Simulation summary

Crystal; Symmetry; System; Method; Remark; Result; experiment
alpha-gallium sesquioxide; -; -; r2SCAN+D3(BJ); -; computed lowest direct bandgap 3.639 eV; smallest direct gap 5.3 eV (α (corundum))
LiPdSn2; Fm-3m; -; WC; -; V/N 19 Å^3/atom; -
K3Mo2O7I; P63/mmc; -; TPSS; -; hole effective mass (harmonic mean over directions) 5.755 mₑ; -
CuGaW2O8; P2; -3.6% uniaxial strain along [001]; PBE0; -; computed lowest direct bandgap 2.388 eV; -
defect chalcopyrite cadmium gallium telluride; I-4; -; PBE0; -; computed Eg 2.4 eV; -
SnSi2Ge3; Imm2; +0.5% uniaxial strain along [001]; r2SCAN; -; computed lowest direct bandgap 0.816 eV; -
ordered Mg0.25Cd0.25Zn0.5O; Pmm2; -3% biaxial strain in the (100) plane, other dimensions held; HSE06@PBE; -; computed lowest direct bandgap 2.576 eV; -
Cr4C3N; Pm-3m; on the lattice of Nb4C3N; LDA; -; "density of states within about 0.2 eV of the Fermi energy 0.583 states/eV per atom; spin polarization around the Fermi energy 47.48 %; maximum local spin moment 2.094 Bohr magnetons"; -
α-elemental tantalum; -; at 8 GPa; PBEsol; -; "density of states within about 0.2 eV of the Fermi energy 1.256 states/eV per atom; Fermi velocity averaged over the Fermi surface 6.419 10⁵ m/s; melting temperature 3366 K"; Ta (Im-3m) at ambient pressure: melting point 3000 °C (approximate)
Ga2MnSi; Fm-3m; -; PBEsol; not the ground state; lowest zone-center optical phonon frequency (negative if imaginary) -72.64 1/cm; -
beta-tritin tetranitride; -; -; RPBE+D3; doubtful: it includes the strain energy of another functional's geometry; heat of formation 0.4 eV/atom; -
half-Heusler lithium zinc phosphide; -; +1% uniaxial strain along [001]; LDA; -; "E_strained − E_unstrained 0.554 meV per atom; axial stress under uniaxial loading (tensile positive) 1.218 GPa"; -
MgNi3B2; P6_422; -; PBE; -; heat of formation -0.4 eV/atom; -
Sb3ScSe2Te4; -; sheet, on the lattice of Sb3GaSe2Te4; PBE; doubtful; EA 4.0 eV; -
trigonal elemental selenium; -; +2.4% biaxial strain in the (0001) plane; PBEsol+D3(BJ); -; computed lowest direct bandgap 0.695 eV; unstrained Se (P3221): smallest direct gap 1.95 eV (at an unstated temperature)
Ti4PdNi3Si4; Pm; -; MACE-MPA-0 (machine-learned potential); -; "modulus of rigidity (Hill average) 84.47 GPa; Young's modulus (Voigt–Reuss–Hill average) 215.8 GPa; ν_VRH 0.277; polycrystalline P-wave velocity 6.796 km s⁻¹; isotropic aggregate VS 3.774 km s⁻¹; Debye characteristic temperature from elastic data 523.3 K"; -